Simulation summary

crystal; symmetry; case; experiment; functional; remark; highest phonon wavenumber at q = 0 (without LO–TO splitting) [cm^-1]
La2GaNiB2N2; P-4m2, no. 115; -; -; HSE06; without LO-TO splitting; 1039
alpha′-CoFe; -; ε_biax = -3% in the (111) plane, all other strains zero; -; HSE06; without LO-TO splitting; 316
LaFeF6; Fm-3m, no. 225; ε_biax = +1.6% in the (110) plane, all other strains zero; -; HSE06; without LO-TO splitting; 579
AlLaCu; P4/nmm, no. 129; -; -; PBEsol; without LO-TO splitting; 303
D022 TaNi3; I4/mmm, no. 139; -; -; r2SCAN; without LO-TO splitting; 254
InGaCdO4; R3m, no. 160; -; -; PET-MAD-S 1.6 (machine-learned potential); without LO-TO splitting; 623
BeCdSSe; Pmm2, no. 25; -; -; PBEsol; without LO-TO splitting; 513
TaPt3; P4/mmm, no. 123; -; -; PET-MAD-S 1.6 (machine-learned potential); without LO-TO splitting; 204
CuGaO2; I-42d, no. 122; -; CuGaO2 (rhombohedral delafossite, R-3m): highest zone-centre phonon = 729 cm⁻¹ (Raman spectroscopy); PBEsol; without LO-TO splitting; 644
Ba2In2O5; P4/mmm, no. 123; -; -; MACE-MPA-0 (machine-learned potential); without LO-TO splitting; 650
rock-salt GaTe; Fm-3m, no. 225; +0.75% equibiaxial strain in (001); unstrained GaTe (C2/m): highest zone-centre phonon = 284 cm⁻¹ (Raman scattering); HSE06; without LO-TO splitting; 104
Cu2B2Te3S; C2; -; -; PBEsol; without LO-TO splitting; 596